With PBEsol, we obtain for BaO₆PbTi₂ (Amm2) (uniaxial strain ε = +1.6% along [001]) a theoretical direct band gap of 2.571 eV.
With GW (G0W0@PBEsol), we obtain for Ba2HfO4 (I4/mmm) (-3% uniaxial strain along [001]) (remark: doubtful: the step to a band edge, which was taken from another method's bands, may not hold here) a theoretical direct band gap of 5.211 eV.
When MgCl2 (R-3m) is measured, the band gap is 9.2 eV. Calculations on β-magnesium chloride (P3̄m1) with HSE06@PBE yield a theoretical direct band gap of 6.944 eV.
In the lab, TlI (Cmcm) shows a band gap of 2.87 eV (single crystal, 2 K, polarised reflectance). With LDA, we obtain for CsCl-type TlI (Pm-3m) a theoretical direct band gap of 1.545 eV.
Calculations on ruthenium diselenide (RuSe₂) (Pnnm) with HSEsol yield a theoretical direct band gap of 1.896 eV.
With HSE06, we obtain for CdMgTe₂ (R3m) (+1.5% (0001) biaxial strain) a theoretical direct band gap of 2.043 eV.
Calculations on Al₂Ga₃InN₆ (P4̄m2) with PBEsol yield a theoretical direct band gap of 1.375 eV.
Calculations on ZrSnS3Se (P3m1) (+1.5% biaxial strain in the (0001) plane) with r2SCAN+D3(BJ) yield a theoretical direct band gap of 1.639 eV.